Computed values

| compound | space group | case | experiment | method | remark | result |
|---|---|---|---|---|---|---|
| Cu2Ga2SeTe3 | C2 | - | - | DFT-LDA | - | formation energy -0.29 eV/atom |
| AlCo4GaSn2 | Pmmm | - | - | r²SCAN | - | density of states within about 0.2 eV of the Fermi level 0.286 states/eV per atom; spin polarisation near the Fermi level 20.58 %; largest spin moment on one atom 0.890 μB |
| GaKS4Sn | I-4 | -1.5% biaxial strain in the (001) plane | unstrained GaKS4Sn (cubic, Pa-3): band gap = 2.1 eV | rev-vdW-DF2 | - | calculated smallest direct gap 2.371 eV |
| GeMo3SnTi3 | R3 | - | - | r2SCAN+SOC | - | formation energy -0.31 eV/atom |
| AlBa2Zn2 | Immm | - | - | HSE | without LO-TO splitting | highest zone-center phonon frequency 283 cm-1 |
| BrCsI2K2 | Immm | - | - | vdW-DF-cx | - | calculated smallest direct gap 3.808 eV |
| HfTiAl2 | P4/mmm | - | - | GGA-PBEsol | - | lowest optical phonon at the zone centre (negative if imaginary) 210.4 cm⁻¹; resistivity from phonons at 300 K (in the basal plane) 20.04 μΩ cm; resistivity from phonons at 300 K (along c) 33.93 μΩ cm; electron-phonon coupling constant λ 0.522; electrons' mean free path at 300 K 4.494 nm |
| La2Rh3Ge | R-3m | - | - | GGA-PBEsol | - | volume 18.4 Å³/atom |
| OSSb | I4/mmm | +2% uniaxial strain along [110] | - | LDA (VWN) | - | density of states within about 0.2 eV of the Fermi level 0.124 states/eV per atom |
| O4PtTi | I4_1md | - | - | GGA-PBEsol | without LO-TO splitting | highest zone-center phonon frequency 755 cm-1 |
| HfPtCuSi2 | I-4m2 | - | - | r²SCAN | - | formation energy -0.67 eV/atom |
| Br2Cl2GeIn2 | Immm | - | - | SCAN+rVV10 | - | calculated smallest direct gap 2.169 eV |
| NiSn | P6_3/mmc | - | NiSn (phase not stated): formation enthalpy = -62.7 kJ/mol (298 K) | optB86b-vdW | - | formation energy -0.29 eV/atom |
| AsGaNi | P4/nmm | - | - | SevenNet-l3i5 (machine-learned potential) | without LO-TO splitting | highest zone-center phonon frequency 255 cm-1 |
| Au2N2C2SO | Pm | +2% biaxial strain in the (001) plane | - | PET-OMat-S+D3(BJ) (machine-learned potential) | - | volume 18.2 Å³/atom |
| GaNaO8Se2 | C2/m | on the lattice of AgGaSe2O8 | - | r²SCAN | - | lowest optical phonon at the zone centre (negative if imaginary) 77.02 cm⁻¹; mean electronic relative permittivity 2.851; long-wavelength refractive index (mean over directions) 1.688 |
| Ag2LaZn3 | P6/mmm | - | - | PET-OMat-S (machine-learned potential) | - | lowest optical phonon at the zone centre (negative if imaginary) 61.51 cm⁻¹ |
| AlSb3Zr2 | P-4m2 | - | - | SCAN | - | volume 22.4 Å³/atom |
| Ca3Cu2Mg | P4/mmm | +1% biaxial strain in the (100) plane, other dimensions held | - | r²SCAN | - | density of states within about 0.2 eV of the Fermi level 0.793 states/eV per atom |
| Ga2TaZn | P4/mmm | - | - | PET-OMAD-S (machine-learned potential) | - | formation energy -0.14 eV/atom |
| Cl6In2LaRb | R3 | - | - | HSE | - | calculated smallest direct gap 4.593 eV |
| CaO5Zn4 | I4/mmm | - | - | rigid-ion Morse (force field) | without LO-TO splitting | highest zone-center phonon frequency 724 cm-1 |
| B2PbS3Se | C2 | - | - | DFT-LDA | - | formation energy -0.49 eV/atom |
| F6InNaTl2 | I4/m | - | - | SevenNet-l3i5 (machine-learned potential) | - | formation energy -2.38 eV/atom |
| chalcopyrite AlCuS2 | - | +3% uniaxial strain along [001] | unstrained AlCuS2 (I-42d): band gap = 3.5 eV (optical absorption and thermoreflectance) | HISS | - | calculated smallest direct gap 3.787 eV |
| ScZrN2 | R-3m | - | - | HSE | - | volume 11.6 Å³/atom |
| BBrCd2ClKO3 | R3 | - | - | GGA-PBEsol | - | bulk modulus 23 GPa |
| GeN8Si5 | F-43m | at 4 GPa | - | GGA-PBEsol | without LO-TO splitting | highest zone-center phonon frequency 979 cm-1 |
| O2Pb | C2/m | - | - | r²SCAN | - | shortest distance from Pb to its first shell of neighbours 2.153 Å; longest distance from Pb to its first shell of neighbours 2.230 Å |
| Au8FeMnSc2 | I4/mmm | - | - | PET-OMat-S (machine-learned potential) | - | lowest optical phonon at the zone centre (negative if imaginary) 40.43 cm⁻¹ |
| Ta4WMo | P4/mmm | - | - | HSEsol | without LO-TO splitting | highest zone-center phonon frequency 223 cm-1 |
| In3BN4 | P-43m | - | - | HSE | - | formation energy 0.09 eV/atom |